Q: What does SOGGA give for monoclinic Gd2Zr2O7 (gadolinium zirconium oxide) [C2/m]?
A: The direction-averaged hole mass mh (harmonic mean) is 1.673 m_e and the largest local spin magnetic moment μ_spin is 6.781 μB.

Task: estimate the HSE06+D3 result for Ga5Al3Te3Se5 [P3m1] (at 1 GPa).
Answer: calculated Eg (direct) 1.365 eV and direction-averaged hole mass mh (harmonic mean) 0.298 m_e

Q: What does PET-MAD-S 1.6 (machine-learned potential) give for orthorhombic LaAsS [Pnma]?
A: The E_form is -1.9 eV/atom.

Q: What does vdW-DF2 give for tetragonal GeCO4 [I-4]?
A: The V/N is 12 Å³ per atom.

Q: What does DFT (LDA) give for tetragonal Co-Cu-In compound Co4CuIn3 [P4/mmm]?
A: The D(E) averaged from about 0.2 eV below to about 0.2 eV above EF is 1.133 states/eV per atom, the spin polarization near the Fermi level is -49.05 % and the largest local spin magnetic moment μ_spin is 0.960 μB.

Task: estimate the AM05 result for Zr2PtNi3Si4 [P-4m2].
Answer: V/N 14 Å³ per atom

Task: estimate the DFT (LDA) result for orthorhombic Cu2InNiF8 (copper indium nickel fluoride) [Cmmm].
Answer: largest local spin magnetic moment μ_spin 1.617 μB

Task: estimate the DFT-HSE06 result for AlBN2 [R3m].
Answer: calculated Eg (direct) 5.379 eV

Q: What does optB88-vdW give for orthorhombic Sc4BiS3 (scandium bismuth sulfide) [Pmmm] (remark: doubtful: it includes the strain energy of another functional's geometry)?
A: The E_form is -1.7 eV/atom.

Task: estimate the DFT-HSE06 result for scheelite-type TcKO4 [I4_1/a] (-0.8% (001) biaxial strain).
Answer: calculated Eg (direct) 4.790 eV

Task: estimate the DFT-PBEsol result for triclinic BaAuF5 (barium gold fluoride) [P-1] (remark: doubtful).
Answer: direction-averaged hole mass mh (harmonic mean) 1.041 m_e

Task: estimate the LAK result for orthorhombic In2O (indium oxide) [Imma].
Answer: D(E) averaged from about 0.2 eV below to about 0.2 eV above EF 0.246 states/eV per atom

Task: estimate the MACE-MPA-0 (machine-learned potential) result for NiSi2P3 [Cm] (Imm2 order).
Answer: V/N 17 Å³ per atom

Task: estimate the DFT-PBEsol result for Cr2NiGe [P4/mmm] (remark: without LO-TO splitting).
Answer: highest optical phonon frequency at Γ 315 1/cm

Task: estimate the DFT-r2SCAN result for Au5Pt [P-62m].
Answer: V/N 17 Å³ per atom

Q: What does rMS-RPBEl give for orthorhombic YIrGe2 (yttrium iridium germanide) [Cmcm] (constrained to the YCoGe2 lattice)?
A: The D(E) averaged from about 0.2 eV below to about 0.2 eV above EF is 0.405 states/eV per atom.

Q: What does MACE-MPA-0 (machine-learned potential) give for tetragonal MgZrO3 (magnesium zirconium oxide) [P4mm]?
A: The V/N is 15 Å³ per atom.

Task: estimate the HISS result for tetragonal Ta4CrW3N4 (tantalum chromium tungsten nitride) [I4mm].
Answer: V/N 12 Å³ per atom

As measured, Li (Im-3m) has a transverse speed of sound of 2.8 km/s. As measured, Li (bcc, Im-3m) has a Young's modulus of 11.5 GPa, a Poisson's ratio of 0.36 and a longitudinal speed of sound of 6030 m/s (293 K). As measured, Li (phase not stated) has a shear modulus of 4.24 GPa (83 K).
Task: estimate the MACE-MPA-0 (machine-learned potential) result for 9R Li [R-3m].
Answer: Hill shear modulus 4.92 GPa, E_Hill 13.25 GPa, total energy with respect to the body-centered cubic phase 2.77 meV/atom, Poisson's ratio from the Hill-averaged bulk and shear moduli 0.347, speed of sound (longitudinal, polycrystalline) 6.032 km s⁻¹ and speed of sound (shear waves, polycrystal) 2.920 km s⁻¹

Task: estimate the DFT-PBEsol result for HfTi3SiC2 [Cmcm].
Answer: V/N 13 Å³ per atom

Q: What does PET-OMat-S (machine-learned potential) give for tetragonal Mn-Fe-Tl compound MnFe5Tl4 [P4/mmm] (remark: doubtful: it relaxed to a cell whose proportions differ from the given one's by over 8%)?
A: The bulk modulus is 66 GPa.

Q: What does optB88-vdW give for tetragonal La2Ni4CuSi3 (lanthanum nickel copper silicide) [P-4m2] (-1% (110) biaxial strain)?
A: The D(E) averaged from about 0.2 eV below to about 0.2 eV above EF is 0.684 states/eV per atom.

Task: estimate the SevenNet-l3i5 (machine-learned potential) result for triclinic Cs2CaSnO4 (cesium calcium tin oxide) [P-1] (P-1 ordered phase).
Answer: bulk modulus 70 GPa

In the lab, VCoSi (Pnma) shows a volume of 12.23 Å³/atom (293 K, diffraction).
Task: estimate the SevenNet-l3i5 (machine-learned potential) result for orthorhombic VCoSi (vanadium cobalt silicide) [Pnma].
Answer: V/N 12 Å³ per atom

Q: What does DFT-PBEsol give for monoclinic ordered Hf0.5Ti0.5TaO4 [P2/m] (remark: doubtful)?
A: The E_form is -3.0 eV/atom.

Q: What does HISS give for monoclinic C2N2O6S2 [C2/c] (at p = 1.5 GPa)?
A: The electron effective mass m* is 3.34 m_e.

Q: What does MS2 give for HfPd2O6 [P-31m]?
A: The direction-averaged hole mass mh (harmonic mean) is 1.405 m_e.

Task: estimate the DFT-HSE06 result for orthorhombic ZrNbFe2P2 (zirconium niobium iron phosphide) [Pmn2_1] (+4.5% shear deformation between [001] and [010]).
Answer: strain energy per atom 13.64 meV/atom and shear stress τ 7.475 GPa

Q: What does DFT-r2SCAN give for tetragonal Ir-Mo-Al compound IrMo4Al5 [P4/mmm]?
A: The E_form is -0.2 eV/atom.

Task: estimate the mBEEF result for tetragonal ZrBa2S2Te2 [I4/mmm].
Answer: E_form -1.9 eV/atom

Q: What does PET-MAD-S 1.6 (machine-learned potential) give for orthorhombic Hf-In-Sn compound Hf4InSn [Cmmm]?
A: The E_form is -0.2 eV/atom.

Q: What does PBEsol+SOC give for rhombohedral Ba3SiS4O [R3m] (at p = 2 GPa)?
A: The V/N is 26 Å³ per atom.